First-principles data

Calculations on ordered KTa₀.₅Nb₀.₅O₃ (space group P4/mmm, tetragonal) with GW (G0W0@r2SCAN) yield a calculated band gap of 2.73 eV. When KTa0.5Nb0.5O3 (alloy) is measured, the band gap is 3.6 eV. With MS2, we obtain for GeAt2 (space group P63mc) a hole mass (harmonic mean over directions) of 1.132 m_e. With HSE06 hybrid DFT, we obtain for MgNa₂SnTe₄ (space group I4̄, tetragonal) (remark: doubtful: it relaxed to a cell whose proportions differ from the given one's by over 8%; without LO-TO splitting) a highest zone-center phonon of 254 cm-1. Calculations on AuAsSe (space group P2₁/m, monoclinic) (pressurized to 6 GPa) with r2SCAN meta-GGA (remark: doubtful) yield a density of states within about 0.2 eV of the Fermi level of 0.339 states/eV per atom. Calculations on C₆H₂I₄ (space group P2₁/c, monoclinic) with HSE06+D3(BJ) (remark: doubtful: it includes the strain energy of another functional's geometry) yield a formation energy of 0.10 eV/atom. With r2SCAN meta-GGA, we obtain for 21H-SiC (space group P3m1, trigonal) ((0001) in-plane biaxial strain of +1.5%) a volume of 10.6 Å³/atom. Experimentally, unstrained SiC (R3m) has a volume of 10.33 Å³/atom (diffraction). With r2SCAN meta-GGA, we obtain for Na₂HCl (space group P4/mmm, tetragonal) a formation energy of -1.12 eV/atom. Calculations on Hf3ZrPd4Ge4 (space group Pm) (+0.5% biaxial strain in the (001) plane) with PET-OMat-S (machine-learned potential) yield an energy relative to the unstrained cell of 0.683 meV/atom and a mean in-plane stress, positive in tension of 1.266 GPa. Calculations on cassiterite (SnO₂) with DFT-LDA (remark: doubtful) yield a mean electronic relative permittivity of 4.692 and a long-wavelength refractive index (mean over directions) of 2.166. Experimentally, it has an electronic permittivity of 3.9 (rutile) and a refractive index of 2 (mean index). Calculations on Mg₄RhPd₂Ag (space group R3̄m, rhombohedral) with vdW-DF-C09 yield a density of states within about 0.2 eV of the Fermi level of 0.407 states/eV per atom. With r2SCAN meta-GGA, we obtain for Ni₂SnSb (space group P6̄m2, hexagonal) a lattice constant a of 3.938 Å, a lattice constant c of 5.067 Å, a density of 8.734 g/cm³ and a mean distance to the nearest neighbour of 2.553 Å. Calculations on La₅TlSe₄ (space group I4/m, tetragonal) with PET-OMat-S (machine-learned potential) yield a shear modulus (Hill average) of 27.25 GPa, a Young's modulus (Hill average) of 70.64 GPa, an elastic constant C11 of 123.8 GPa, an elastic constant C12 of 34.19 GPa, an elastic constant C13 of 16.59 GPa and an elastic constant C33 of 137.6 GPa. Calculations on RuWO5 (space group Amm2) with PET-OMat-S (machine-learned potential) yield a bulk modulus of 186 GPa. With DFT-LDA, we obtain for ordered TaW₀.₅Mo₀.₅N₂ (space group P3m1, trigonal) (pressurized to 8 GPa) a density of states within about 0.2 eV of the Fermi level of 0.285 states/eV per atom. Calculations on orthorhombic tridymite (SiO₂) (space group C222₁, orthorhombic) with HSE06 hybrid DFT yield a longest distance from O to its first shell of neighbours of 1.610 Å. Calculations on NaInAs (space group C2/m, monoclinic) ((001) in-plane biaxial strain of -1%) with PET-MAD-S 1.6 (machine-learned potential) yield a volume of 24.8 Å³/atom.